Calculated properties

At the SevenNet-0 (machine-learned potential) level, delafossite copper indium oxide (R-3m) (shear strain of +1.2% between the [0001] and [1-100] directions) (remark: without LO-TO splitting) shows an ω_max(Γ) of 643 cm^-1. Experimentally, unstrained CuInO2 (3-layer polytype, R-3m) has a highest zone-centre phonon of 678 cm⁻¹ (powder, Raman).
According to DFT-PBEsol, orthorhombic NbScB2 (Amm2) has a density of states within about 0.2 eV of the Fermi energy of 0.638 states/eV per atom, a Fermi velocity averaged over the Fermi surface of 3.213 10⁵ m/s, a Voigt–Reuss–Hill shear modulus of 156.9 GPa, an E_VRH of 367.4 GPa, a Drude plasma energy ħω_p averaged over directions of 4.323 eV and an orientationally averaged ρλ figure of merit of 10.65 10⁻¹⁶ Ω m².
According to PET-OMAD-S (machine-learned potential), monoclinic AlCsTe2 (C2/c) has a volume of 39.4 Å³/atom.
According to PET-OMAD-S (machine-learned potential), orthorhombic Au8TiTa (Cmmm) has a heat of formation of -0.15 eV atom⁻¹.
According to DFT-r2SCAN, orthorhombic Co2WTa3 (Fmm2) (remark: without LO-TO splitting) has an ω_max(Γ) of 353 cm^-1.
At the HSE03 level, monoclinic SnPb3S4 (C2/m) ((001)-plane biaxial strain: +1.5%) shows a calculated electronic band gap of 0.31 eV.
According to HSEsol, rhombohedral IrMn3Hf2 (R-3m) (remark: not the ground state) has a density of states within about 0.2 eV of the Fermi energy of 0.353 states/eV per atom, a spin polarization near the Fermi level of 8.09 % and a maximum site-projected spin moment of 3.670 μ_B.
At the DFT-PBEsol level, zinc-blende cadmium sulfide (ε_[111] = +0.8%, uniaxial) shows a strain energy per atom of 0.343 meV/atom and an applied uniaxial stress (σ > 0 for tension) of 0.559 GPa.
At the AM05 level, pyrite-type zinc peroxide ((001)-plane biaxial strain: +2%) (remark: without LO-TO splitting) shows an ω_max(Γ) of 861 cm^-1.
At the PET-OMAD-S+D3(BJ) (machine-learned potential) level, hexagonal Zr2N2Se (P63/mmc) ((0001)-plane biaxial strain: +0.5%) (remark: without LO-TO splitting) shows an ω_max(Γ) of 633 cm^-1.
According to SCC-DFTB (tight binding), silicon-III ((110)-plane biaxial strain: +1%) has a volume of 18.8 Å³/atom. In experiments on unstrained Si (Ia-3), the volume is 18.26 Å³/atom (diffraction).
At the DFT-r2SCAN level, cubic InPdLaSr (F-43m) shows a heat of formation of -0.53 eV atom⁻¹.